| compound | space group | theory | remark | highest-frequency Γ mode without LO–TO splitting [cm⁻¹] | lab value |
|---|---|---|---|---|---|
| orthorhombic K₂NiP₂ | Cmcm | r²SCAN+rVV10 | without LO-TO splitting | 503 | - |
| tetragonal KTlCl₂ | I4/mmm | r²SCAN+rVV10 | without LO-TO splitting | 175 | - |
| RaPb2Cl6 | P-3m1 | r²SCAN+rVV10 | without LO-TO splitting | 194 | - |
| minium (trilead tetraoxide) | - | DFT (r2SCAN) | without LO-TO splitting | 561 | highest zone-centre phonon = 548 cm⁻¹ (minium, powder, 295 K, micro-Raman) |
| NbOI2 | C2 | r²SCAN+rVV10 | without LO-TO splitting | 462 | highest zone-centre phonon = 612 cm⁻¹ (Raman) |
| trigonal LuTiNbO₆ | P3 | DFT (r2SCAN) | without LO-TO splitting | 755 | - |
| orthorhombic TlPb₂InS₄ | Cmmm | r²SCAN+rVV10 | without LO-TO splitting | 263 | - |
| monoclinic niobium(V) oxynitride (NbON) | C2/m | DFT (r2SCAN) | without LO-TO splitting | 931 | - |
| triclinic PbHgP₂Se₆ | P1̄ | DFT (r2SCAN) | without LO-TO splitting | 477 | - |
| rhombohedral Li₂GeTeO₆ | R3 | DFT (r2SCAN) | without LO-TO splitting | 701 | - |
| ZrNF | R-3m | r²SCAN+D4 | without LO-TO splitting | 619 | - |
| tetragonal Ba₂HfSe₄ | I4/mmm | r²SCAN+rVV10 | without LO-TO splitting | 242 | - |
| orthorhombic BeSiN2 | Pna21 | DFT (r2SCAN) | without LO-TO splitting | 953 | - |
| PbAcO2Cl | Cmcm | DFT (r2SCAN) | without LO-TO splitting | 512 | - |
| cubic Ba₂PtTiO₆ | Fm3̄m | DFT (r2SCAN) | without LO-TO splitting | 745 | - |
| B4 magnesium monosulfide | - | r²SCAN+rVV10 | without LO-TO splitting | 344 | MgS (Fm-3m): highest zone-centre phonon = 240 cm⁻¹ (infrared spectroscopy) |
| orthorhombic Re₃SnSbAs₅ | Fmm2 | r²SCAN+rVV10 | without LO-TO splitting | 278 | - |
| tetragonal GaAlAs₂ | P4̄m2 | r²SCAN+rVV10 | without LO-TO splitting | 396 | - |
| tetragonal CsHfIO₆ | P4₁22 | r²SCAN+rVV10 | without LO-TO splitting | 916 | - |
| hexagonal LiSrP | P6₃/mmc | r²SCAN+rVV10 | without LO-TO splitting | 415 | - |
| rhombohedral magnesium zirconium trioxide (MgZrO₃) | R3c | DFT (r2SCAN) | without LO-TO splitting | 739 | - |
| Tl2BiInS4 | R-3m | DFT (r2SCAN) | without LO-TO splitting | 266 | - |
| rhombohedral lutetium carbodiimide (Lu₂(CN₂)₃) | R3̄c | DFT (r2SCAN) | without LO-TO splitting | 2274 | highest zone-centre phonon = 2080 cm⁻¹ (infrared) |
| monoclinic Ge₃TeI₂Br₂ | C2 | DFT (r2SCAN) | without LO-TO splitting | 204 | - |